Calculated properties

With MACE-MPA-0 (machine-learned potential), we obtain for Ru$_{\mathrm{Ga}}$ in zinc-blende GaAs in F-43m (1 in 16) a substitution energy E$_{sub}$ of 1.78 eV. Calculations on L12 Fe3Pt in Pm-3m with PBEsol yield a near-Fermi-level density of states (DOS, window half-width ≈ 0.4 eV) of 1.244 states/eV per atom, a spin polarization near the Fermi level of -25.98 % and a largest single-site spin moment (m$_{max}$) of 2.620 μ_B. In the lab, it shows an ordered moment of 2.7 μB (for Fe). With r2SCAN+rVV10, we obtain for a neutral Sr vacancy in Sr2CoNbO6 in Fm-3m (40-atom cell, from the pure elements) (remark: doubtful: the cells may be in different spin or electronic states, so their differences needn't come from the stated change) an E$_{f}$ of 11.57 eV. With PBEsol, we obtain for CaY$_{2}$O$_{2}$ in I4/mmm a compression modulus of 42 GPa. Calculations on BiSbSSe$_{2}$ in P2/m with LDA yield a volume per atom of 25.3 A^3/atom. With r2SCAN, we obtain for Ba-site Sr in BaPdAuGe2 in Cmme (sublattice concentration 1/6) a lattice constant a of 6.430 Å, a b-axis length of 6.462 Å, a lattice parameter c of 10.40 Å, a mean dopant–neighbour distance over the 18 closest atoms of 3.488 Å and a relative change in volume per atom of -0.962 %. Calculations on Vac$_{\mathrm{Ag}}^{0}$ (site 2 of 3) in Ag$_{5}$Al in Cmmm (36-atom cell) with r2SCAN yield a near-Fermi-level density of states (DOS, window half-width ≈ 0.4 eV) of 0.290 states/eV per atom. With r2SCAN+SOC, we obtain for the (001) surface of AuSnSb in P213 (6.6 Å film) (remark: doubtful: it includes the strain energy of another functional's geometry) a surface energy of 0.51 J m⁻². With PBEsol, we obtain for a (111) slab of L12 Pt$_{3}$Sn in Pm-3m (4.6 Å film) a near-Fermi-level density of states (DOS, window half-width ≈ 0.2 eV) of 1.011 states/eV per atom. Calculations on a (11-20) slab of La$_{2}$Pd$_{2}$SiAs in P-6m2 (10.7 Å film) with PET-OMAD-S (machine-learned potential) yield a surface energy of 1.17 J m⁻². Calculations on Vac$_{\mathrm{Sn}}^{0}$ (site 1 of 2) in AuSn$_{2}$Sb in R3m (28-atom cell) with HSE06 yield a near-Fermi-level density of states (DOS, window half-width ≈ 0.4 eV) of 0.418 states/eV per atom. With PET-OMAD-S (machine-learned potential), we obtain for La2IrPd in Fm-3m a ΔE$_{f}$ of -0.77 eV per atom. Calculations on the (001) surface of VNbO4 in P2/c (5.0 Å film) with PBEsol yield an E$_{vac}$ − E$_{F}$ of 4.50 eV. With r2SCAN, we obtain for Pb$_{\mathrm{Ga}}$ in BaSr$_{2}$GaO$_{4}$F in I4/mcm (1 in 4) a lattice constant a of 6.936 Å, a lattice parameter c of 11.71 Å, a mean dopant–neighbour distance over the 4 closest atoms of 2.151 Å and a relative change in volume per atom of 3.476 %. With r2SCAN, we obtain for Vac$_{\mathrm{La}}^{0}$ (next to 1 As, 2 Bi and 3 Te) in La$_{6}$Bi$_{2}$AsTe$_{3}$ in P-1 (36-atom cell) a mean radial displacement of the defect's first coordination shell (positive outward) of 0.006 Å and a maximum host-atom displacement of 0.155 Å. With r2SCAN+SOC, we obtain for a neutral Ga vacancy in La3GaO in P4/mmm (25-atom cell) a near-Fermi-level density of states (DOS, window half-width ≈ 0.4 eV) of 0.856 states/eV per atom. Calculations on a neutral Ta vacancy (site 1 of 2) in ZrTa3C4 in I4/mmm (40-atom cell) with HSE06 yield a near-Fermi-level density of states (DOS, window half-width ≈ 0.4 eV) of 0.206 states/eV per atom. Calculations on GeGa$_{2}$O$_{4}$ in Ama2 with HSE06 yield a lattice constant a of 8.318 Å, a b-axis length of 9.876 Å and a lattice parameter c of 5.092 Å. Calculations on a sheet of SnZrBr6 in C2/m (2 layers) with HISS+SOC yield a calculated smallest direct gap of 2.971 eV. Calculations on a (010) slab of SrPdNiGa$_{5}$ in Imm2 (7.1 Å film) with r2SCAN yield a surface energy of 1.13 J m⁻². With GW (G₀W₀@r2SCAN), we obtain for CsH$_{6}$AsC$_{2}$Se$_{2}$ in C2/c a calculated widest gap in the density of states around E$_{F}$ of 4.739 eV and a calculated energy gap between occupied and unoccupied states of 4.739 eV. Calculations on N$_{\mathrm{C}}$ (site 1 of 2) in W$_{4}$C$_{3}$Si in P6$_{3}$/mmc (16.7% N) with HSE06 yield a near-Fermi-level density of states (DOS, window half-width ≈ 0.4 eV) of 0.414 states/eV per atom. With r2SCAN, we obtain for a (101) slab of Li$_{6}$S$_{2}$Se in I4/mmm (7.9 Å film) an E$_{vac}$ − E$_{VBM}$ of 5.28 eV. Calculations on a (100) slab of ordered Mg$_{0.5}$Hg$_{0.25}$Zn$_{0.25}$Se in I-42m (5.9 Å film) with PBEsol yield an E$_{vac}$ − E$_{VBM}$ of 5.76 eV.